DFT results

| Compound | Space group | Case | Theory | Remark | Result | measured |
|---|---|---|---|---|---|---|
| (101)-oriented RuNiSi4 surface | P4/mmm | 12.7 Å thick | GGA-PBEsol | - | surface energy 1.16 J m⁻² | - |
| (110)-oriented rocksalt gadolinium mononitride surface | - | 7.0 Å thick | PET-OMat-S (machine-learned potential) | - | surface energy 1.48 J m⁻² | - |
| LaFePtSi2 | I-4m2 | - | GGA-PBEsol | - | electronic DOS in a window of about ±0.2 eV centered on the Fermi energy 0.575 states/eV per atom | - |
| (100)-oriented LaNiBN surface | P4/nmm | 7.5 Å thick | r²SCAN | - | E_vac − E_F 2.92 eV | - |
| SnO2 | P3221 | (0001) surface, 8.3 Å film | GGA-PBEsol | - | surface energy 0.52 J m⁻² | - |
| (100)-oriented HfNiSi2 surface | Pmn2_1 | 5.7 Å thick | r²SCAN | doubtful: it includes the strain energy of another functional's geometry | surface energy 1.50 J m⁻² | - |
| PbPd2As2 | P4/nmm | - | GGA-PBE | - | E_f -0.25 eV/atom | - |
| (11-20)-oriented MoSi3C4 surface | P3m1 | 7.7 Å thick | r2SCAN+rVV10 | - | electronic DOS in a window of about ±0.2 eV centered on the Fermi energy 0.231 states/eV per atom | - |
| Ba2ZrSnO6 | Fm-3m | - | GGA-PBE | - | volume per atom 15.0 Å³ per atom | - |
| GeSSe | - | Ta substituting for Ge (next to 2 S and 4 Se) in a sheet, 1 in 16 | r2SCAN+D3(BJ)-ATM | - | E_vac − E_F 5.74 eV | - |
| Zr2VN3 | P-3m1 | neutral Zr_V defect, supercell size: 24 atoms | WC | doubtful | electronic DOS in a window of about ±0.4 eV centered on the Fermi energy 0.440 states/eV per atom | - |
| β-Ga2O3 | C2/m | (100) surface, 6.1 Å film | rSCAN | - | electron affinity χ 4.93 eV | electron affinity 4 eV (single crystal, (100) face, photoemission spectroscopy) |
| SrPtSi | P2_13 | neutral Vac_Sr defect, 24-atom cell, μ_i = μ_i(pure element) | PET-OMAD-S (machine-learned potential) | - | defect formation energy 3.00 eV | - |
| InSb3Te6 | Cm | 2D sheet, 1 layer thick | PET-MAD-S 1.6 (machine-learned potential) | doubtful: it includes the strain energy of another functional's geometry | E_f -0.20 eV/atom | - |
| K3NbO8 | I-42m | neutral Vac_O defect (5-fold site), 24-atom cell, μ_i = μ_i(pure element) | r²SCAN | - | defect formation energy -0.12 eV | - |
| (010)-oriented GeCSi6 surface | Cm | 7.4 Å thick | GGA-PBE | doubtful: the gap is so narrow that the bands may be crossed or inverted | calculated E_g (direct) 0.149 eV | - |